| Crystal | Space group | Theory | Remark | Volume [Å³/atom] | measured |
|---|---|---|---|---|---|
| orthorhombic NaSi$_{5}$Ge | Cmc2$_{1}$ | r2SCAN | - | 19.5 | - |
| tetragonal Al$_{12}$AuPtSr$_{2}$ | I4/mmm | PBEsol+SOC | - | 19.9 | - |
| orthorhombic Al$_{6}$Au$_{3}$Ag$_{5}$ | Amm2 | SevenNet-0 (machine-learned potential) | - | 16.9 | - |
| tetragonal Au$_{2}$PdCr | P4/mmm | HSE06 | - | 16.4 | - |
| Sc4C2SSe | P-6m2 | PBEsol | - | 15.4 | - |
| monoclinic In$_{3}$AlZn$_{4}$La$_{4}$ | Pm | PBEsol | - | 23.8 | - |
| Pb2BiI | R-3m | PBEsol | - | 35.8 | - |
| TaMoN2 | P-6m2 | r2SCAN+SOC | - | 10.4 | - |
| monoclinic AuPd$_{8}$Fe$_{2}$ | C2/m | r2SCAN | - | 14.8 | - |
| rhombohedral HgBe$_{3}$Te$_{3}$S | R3m | PBEsol | - | 22.7 | - |
| orthorhombic ordered Cd$_{0.5}$Zn$_{0.5}$S | Pmc2$_{1}$ | Stillinger-Weber (force field) | - | 22.2 | - |
| orthorhombic ZrSrSb$_{2}$O$_{8}$ | Cmmm | r2SCAN+rVV10 | - | 13.2 | - |
| YSc2InN4 | P2/m | r2SCAN+rVV10 | - | 12.5 | - |
| In2GeTe | I-42d | PBEsol | - | 32.3 | - |
| orthorhombic W$_{2}$MoNb | Imm2 | r2SCAN | - | 16.3 | - |
| beta-FeBiO$_{3}$ | - | PET-OMat-S (machine-learned potential) | not the ground state | 12.4 | FeBiO3 (R3c): volume 12.48 Å³/atom (diffraction) |